AgZn$_{2}$AlTe$_{4}$ (silver zinc aluminum telluride) (No. 121) was studied in G0W0 with spin-orbit coupling, where its calculated bandgap energy equals 2.10 eV.
Within DD-r2SCANH with spin-orbit coupling, ZnHfN$_{2}$ (zinc hafnium nitride) (No. 156) is found to have a calculated bandgap energy of 3.49 eV.
Within DFT-HSE06, Ba$_{3}$SbBO$_{3}$ (No. 194) is found to have a calculated bandgap energy of 2.38 eV.
Within DFT-HSE06, KZn₂GaTe₄ (No. 121) is found to have a calculated bandgap energy of 1.31 eV.
Ga$_{2}$In$_{2}$CdP$_{4}$Se (No. 160) was studied in G0W0 with spin-orbit coupling, where its calculated bandgap energy equals 1.42 eV.
Within HSEsol, Pb7PdGa16Te16Se16 (P1) is found to have a calculated bandgap energy of 1.35 eV.
ordered KTe$_{0.5}$S$_{1.5}$ (No. 147) was studied in G0W0 with spin-orbit coupling, where its calculated bandgap energy equals 4.40 eV.
cubic cesium calcium bromide was studied in r2SCAN+rVV10, where its calculated bandgap energy equals 5.18 eV.
AgPN$_{2}$ (No. 122) was studied in r2SCAN+rVV10, where its calculated bandgap energy equals 2.36 eV.
Within DFT-HSE06, calcium nitride fluoride (No. 166) is found to have a calculated bandgap energy of 3.11 eV.
Within DD-r2SCANH, AlScCO (No. 166) is found to have a calculated bandgap energy of 1.32 eV.
Within DFT-r2SCAN, tetragonal Ti₂AgBe₂ (P4/mbm) (treated as non-magnetic) is found to have a calculated bandgap energy of 0.00 eV.
Within G0W0 with spin-orbit coupling, AgZn$_{2}$AlSe$_{4}$ (silver zinc aluminum selenide) (No. 82) is found to have a calculated bandgap energy of 2.26 eV.
Ba$_{3}$ZrTi$_{2}$O$_{9}$ (barium zirconium titanium oxide) (No. 164) was studied in DFT-HSE06, where its calculated bandgap energy equals 3.61 eV.
Within DFT-HSE06, perovskite VYbO$_{3}$ is found to have a calculated bandgap energy of 1.36 eV.
LaGa28Al3O48 (P1) was studied in r2SCANh, where its calculated bandgap energy equals 4.06 eV.
Within DFT-HSE06, α-gallium germanium telluride is found to have a calculated bandgap energy of 0.67 eV.
Within G0W0 with spin-orbit coupling, sodium triniobate (No. 72) is found to have a calculated bandgap energy of 3.88 eV.
Within DFT-HSE06, Zr3N4 (Pnma) is found to have a calculated bandgap energy of 1.99 eV. Experiment gives it a band gap of 1.8 eV (optical absorption).
Within G0W0 with spin-orbit coupling, ordered MgTe$_{0.2}$Se$_{0.8}$ (No. 119) is found to have a calculated bandgap energy of 3.66 eV.
intermetallic Y$_{4}$Pt$_{3}$ (No. 220) was studied in DFT-r2SCAN, where its calculated bandgap energy equals 0.00 eV.
NaYW2O8 (C2/m) was studied in DFT-HSE06, where its calculated bandgap energy equals 5.13 eV.
Within DD-r2SCANH with spin-orbit coupling, Zn$_{2}$In$_{2}$O$_{5}$ (zinc indium oxide) (No. 160) is found to have a calculated bandgap energy of 3.22 eV. Experiment gives Zn2In2O5 (phase not stated) a band gap of 2.9 eV (3.6e+20 carriers per cm³).
NaGaP (sodium gallium phosphide) (No. 12) was studied in DD-RSH-CAM with spin-orbit coupling, where its calculated bandgap energy equals 1.26 eV.